First-principles data

Ba2Fe4AsP3 in Amm2; DFT (r2SCAN); formation energy: -0.78 eV per atom
NiTeS in P21; hybrid DFT (HSE06); calculated least direct gap: 0.90 eV
Si3H2(NH2)NCl6 in P1; r²SCAN+D4; formation energy: -1.00 eV per atom
RbMnF4 in C2/m; r²SCAN+U; volume: 15.8 Å³ per atom [measured: RbMnF4 (P21/c): volume = 15.33 Å³/atom (293 K, diffraction)]
LuAgMgTe3 in R3m; DFT (r2SCAN); calculated band gap: 1.66 eV
Mn3Os in P1; DFT (r2SCAN); largest atomic moment: 3.84 μB; magnetisation: 0.13 T; size of the spin polarisation at Fermi level: 4 %; lead of parallel spins over the best other order: -231 meV per magnetic atom
Fe2PoO5 in P4/mmm; DFT (r2SCAN); magnetisation μ0M in r2SCAN: 0.00 T
InCrF3 in P3121; r²SCAN+U+rVV10; net magnetic moment: 0.80 μB per atom